* cubic Tl2HgBr4 (space group Fd-3m, cubic): r2SCAN+rVV10 rigidity modulus 2 GPa, E 6 GPa
* tetragonal LiCrBO4 (space group I-4, tetragonal): PBE density ρ 3.00 g/cm^3, decomposition energy ΔE_d (compound minus competing phases) 107 meV/atom, crystal binding energy relative to isolated atoms 5.59 eV/atom
* orthorhombic ScTeBr (space group Pmmn, orthorhombic): r2SCAN+D4 vacuum level difference across the freestanding monolayer 0.00 eV, electron affinity (EA) of the free-standing layer 4.46 eV
* tetragonal RbFeF3 (space group P4/mmm, tetragonal): r2SCAN+U density ρ 4.51 g/cm^3, decomposition energy ΔE_d (compound minus competing phases) 6 meV/atom
* MgMnF6 (space group Fm-3m): PBE bulk modulus B 76 GPa
* rhombohedral NiGeO3 (space group R-3, rhombohedral): r²SCAN bulk modulus B 218 GPa
* aragonite CaCO3 (space group Pnma): HSE06 average volume per atom 11 Å^3/atom; vs experimental value: volume 12.52 Å³/atom (diffraction)
* triclinic CuMnF5 (space group P-1, triclinic): r²SCAN E_f -2.4 eV/atom
* Be3Sc2F12 (space group P213): PBE0 calculated minimum direct band gap 10.24 eV, density ρ 2.18 g/cm^3, decomposition energy ΔE_d (compound minus competing phases) 8 meV/atom
* Rb2BrCl (space group R-3m): r2SCAN+rVV10 density ρ 3.17 g/cm^3, decomposition energy ΔE_d (compound minus competing phases) 7 meV/atom, crystal binding energy relative to isolated atoms 3.24 eV/atom
* rhombohedral chromium trichloride (CrCl3) (space group R-3c, rhombohedral): r²SCAN average volume per atom 21 Å^3/atom; vs experimental value: CrCl3 (P3212): volume 22.60 Å³/atom (diffraction)
* hexagonal Ca2PbCl6 (space group P-6, hexagonal): r²SCAN average volume per atom 23 Å^3/atom
* tetragonal Sr3Fe2O4Cl2 (space group I4/mmm, tetragonal): r²SCAN calculated minimum direct band gap 1.78 eV
* hexagonal CeAuSn (space group P63mc, hexagonal): r²SCAN bulk modulus B 77 GPa
* triclinic K2Ba2W3O12 (space group P1, triclinic): LDA average volume per atom 19 Å^3/atom
* M'-YTaO4 (space group P2/c): HSE06 calculated VBM–CBM gap 5.7 eV; vs experimental value: optical gap 5.1 eV (at an unstated temperature, from absorption and luminescence, on a powder)
* hexagonal FrAs4O6Cl (space group P6/mmm, hexagonal): DD-r2SCANH with spin-orbit coupling calculated VBM–CBM gap 6.0 eV
* monoclinic AgFeF5 (space group C2/c, monoclinic): r2SCAN+rVV10 density ρ 4.49 g/cm^3, decomposition energy ΔE_d (compound minus competing phases) 17 meV/atom, crystal binding energy relative to isolated atoms 3.86 eV/atom
* tetragonal K2ZnFeO4 (space group I-4, tetragonal): r²SCAN average volume per atom 15 Å^3/atom
* CdSiAsP (space group I212121): HSE06 calculated minimum direct band gap 1.85 eV
* hexagonal Ba3FeN3 (space group P63/m, hexagonal): HSE06 calculated minimum direct band gap 0.44 eV
* cubic KNaCaSn (space group F-43m, cubic): r²SCAN E_f -0.4 eV/atom
* cubic barium nickelate (BaNiO3) (space group Pm-3m, cubic): r2SCAN+U E_f -1.7 eV/atom
* cubic Au2In3Pb (space group Pn-3m, cubic): r²SCAN density ρ 10.45 g/cm^3, decomposition energy ΔE_d (compound minus competing phases) 27 meV/atom, crystal binding energy relative to isolated atoms 3.04 eV/atom, DOS(E_F) 0.39 per eV per atom
* LiCo2TeO6 (space group Fdd2): r2SCAN+U calculated VBM–CBM gap 2.7 eV
* tetragonal K2Ba4Si2O9 (space group I4/m, tetragonal): r²SCAN average volume per atom 18 Å^3/atom
* cubic Ta2ReRu (space group Fm-3m, cubic): r²SCAN E_f -0.4 eV/atom
* Ba2Ca(BO3)2 (space group C2/m): r²SCAN average volume per atom 14 Å^3/atom; vs experimental value: volume 13.76 Å³/atom (diffraction)
* rhombohedral germylsodium (NaGeH3) (space group R3m, rhombohedral): r²SCAN density ρ 2.22 g/cm^3, decomposition energy ΔE_d (compound minus competing phases) 71 meV/atom, crystal binding energy relative to isolated atoms 2.44 eV/atom
* Sr2MnO4 (space group I4/mmm): r2SCANh r2SCANh band gap 2.05 eV, difference between the direct and fundamental band gaps (r2SCANh) 0.00 eV
* hexagonal Mn3Sn (space group P63/mmc, hexagonal): PBE average volume per atom 14 Å^3/atom; vs experimental value: volume 15.77 Å³/atom (diffraction)
* trigonal SrZn2P2 (space group P-3m1, trigonal): DD-RSH-CAM with spin-orbit coupling calculated DD-RSH-CAM direct–fundamental gap difference E_g,dir − E_g 0.48 eV